First-principles data

Task: estimate the GGA-PBE result for rhombohedral Zr₂Si₃C₅ [R3m].
Answer: lattice parameter along the a axis 3.282 Å, c lattice constant 41.33 Å, crystal density 4.222 g cm⁻³ and average nearest-neighbor distance 1.956 Å

Q: What does MEAM (force field) give for rhombohedral CoPd [R3̄m] (at 4.5 GPa)?
A: The volume is 13 A^3/atom.

Q: What does PW91 give for tetragonal Cd₂AsH [P4/mmm]?
A: The second-order elastic constant C44 is 13.11 GPa.

Q: What does r²SCAN give for CuGaBr4 [C2/m] (remark: doubtful: it includes the strain energy of another functional's geometry)?
A: The formation energy from the elements is -0.8 eV per atom.

Q: What does HSE06@PBE give for orthorhombic In₂O₃ [Pbcn]?
A: The calculated bandgap is 2.2 eV.
Experiment gives In2O3 (cubic, Ia-3) a band gap of 2.8 eV.

Task: estimate the revPBE+D3(BJ) result for monoclinic AgAlSeTe [Cc] (-1.2% biaxial strain in the (001) plane).
Answer: calculated bandgap 1.1 eV

Task: estimate the SevenNet-l3i5 (machine-learned potential) result for β-SiC (+1.5% uniaxial strain along [110]) (remark: without LO-TO splitting).
Answer: top zone-centre optical mode 692 cm-1
Experimentally, unstrained SiC (3C (zinc blende), F-43m) has a highest zone-centre phonon of 797.5 cm⁻¹ (292 K, FTIR reflectance).

Task: estimate the vdW-DF-C09 result for tetragonal Al₂Ir [P4/mmm].
Answer: electronic density of states near the Fermi level (within about 0.2 eV) 0.315 states/eV per atom

Q: What does r²SCAN give for vacancy-ordered double perovskite Cs₂TeCl₆ (+2% biaxial strain in the (001) plane) (remark: without LO-TO splitting)?
A: The top zone-centre optical mode is 278 cm-1.
Measurements on unstrained Cs2TeCl6 (Fm-3m) find a highest zone-centre phonon of 289 cm⁻¹ (single crystal, Raman).

Task: estimate the r2SCAN+D3(BJ)-ATM result for hexagonal BaTaS₃ [P6₃/mmc] (on the lattice of BaTiS3).
Answer: electronic density of states near the Fermi level (within about 0.2 eV) 0.259 states/eV per atom

Task: estimate the GGA-PBEsol result for monoclinic Sc₂YInO₆ [Cm].
Answer: average nearest-neighbor distance at the 4-coordinate Y site 2.169 Å

Q: What does SevenNet-0 (machine-learned potential) give for monoclinic Ge₁₁Si [Cm]?
A: The formation energy from the elements is 0.0 eV per atom.

Q: What does GGA-PBEsol give for Ba2Cu2PSb [P-6m2] (+3% biaxial strain in the (0001) plane, other dimensions held)?
A: The average nearest-neighbor distance is 2.856 Å, the minimum first-shell coordination distance d_min of Cu is 2.585 Å and the longest Cu–neighbour distance in the first coordination sphere is 2.585 Å.

Q: What does GGA-PBEsol give for monoclinic ScGaSi₂O₇ [C2] (on the lattice of ScInSi2O7)?
A: The electron effective mass m* is 0.56 m₀.

Q: What does GGA-PBEsol give for a 2D slab of GeSe (+0.8% uniaxial strain along a shortest lattice vector)?
A: The electron affinity (EA) is 3.5 eV.

Task: estimate the GGA-PBE result for monoclinic VCrSe₂ [C2/m] (+1.2% uniaxial strain along [010]).
Answer: longest Cr–neighbour distance in the first coordination sphere 2.989 Å and ⟨ε⊥⟩ -0.359 %

Q: What does r²SCAN give for monoclinic Si₆Ge₅C [Cm]?
A: The lattice parameter along the a axis is 6.526 Å, the unit cell dimension b is 11.34 Å, the c lattice constant is 6.523 Å, the crystal density is 3.960 g cm⁻³, the average nearest-neighbor distance is 2.186 Å and the lattice parameter β (conventional cell) is 109.2 deg.

Q: What does RPBE give for rhombohedral LaYCr₂O₆ [R3] (at 2.5 GPa)?
A: The magnetization M is 0.0 μ_B/atom.

Task: estimate the GGA-PBEsol result for orthorhombic Ni₂AuAg [Pmm2].
Answer: volume 14 A^3/atom

Q: What does GGA-PBEsol give for hexagonal Y₂SSe₂ [P6̄m2]?
A: The formation energy from the elements is -1.7 eV per atom.

Q: What does GFN1-xTB (tight binding) give for rhombohedral SnSi₆C₇ [R3m] (+2% biaxial strain in the (11-20) plane)?
A: The harmonic average of the effective mass of holes over crystal directions is 1.235 m₀.

Q: What does vdW-DF-cx give for trigonal LiGaSSe [P3m1]?
A: The electronic density of states near the Fermi level (within about 0.2 eV) is 0.244 states/eV per atom.

Task: estimate the PBE0@PBE result for rhombohedral NaLiTaNbO₆ [R3] (-0.5% uniaxial strain along [1-100]).
Answer: calculated bandgap 5.8 eV

Q: What does PBE+D3(BJ) give for InSb [Pmmn] (-0.75% uniaxial strain along [100])?
A: The electronic density of states near the Fermi level (within about 0.2 eV) is 0.419 states/eV per atom and the average vF is 10.29 10⁵ m/s.

Task: estimate the LDA result for monoclinic GaScN₂ [Cm] (on the lattice of GaAlN2).
Answer: calculated bandgap 3.3 eV

Q: What does LDA give for orthorhombic NbMoReWS₈ [Pmm2] (+1% biaxial strain in the (010) plane)?
A: The volume is 17 A^3/atom.

Task: estimate the rSCAN result for cubic CrTe₂ [Pa3̄].
Answer: electronic density of states near the Fermi level (within about 0.4 eV) 0.582 states/eV per atom and highest spin moment of any atom 3.140 Bohr magnetons

Task: estimate the PET-OMAD-S (machine-learned potential) result for Sr6GaN5 [P63/mcm].
Answer: formation energy from the elements -0.7 eV per atom

Task: estimate the PET-OMat-S (machine-learned potential) result for monoclinic In₄Al₂As₃Sb₃ [Cm].
Answer: compression modulus 45 GPa

Task: estimate the LDA result for rhombohedral Zr₂Si [R3̄m].
Answer: volume 20 A^3/atom
Experiment gives Zr2Si (I4/mcm) a volume of 19.29 Å³/atom (diffraction).

Task: estimate the GGA-PBE result for hexagonal WCoGe [P6̄2m].
Answer: electronic density of states near the Fermi level (within about 0.2 eV) 0.999 states/eV per atom, degree of spin polarisation around EF -23.34 % and highest spin moment of any atom 0.748 Bohr magnetons

Q: What does PET-OMat-S (machine-learned potential) give for PdCoO₂ delafossite (-0.5% uniaxial strain along [11-20])?
A: The energy difference ΔE with respect to the unstrained lattice is 0.218 meV atom⁻¹ and the applied uniaxial stress (σ > 0 for tension) is -1.240 GPa.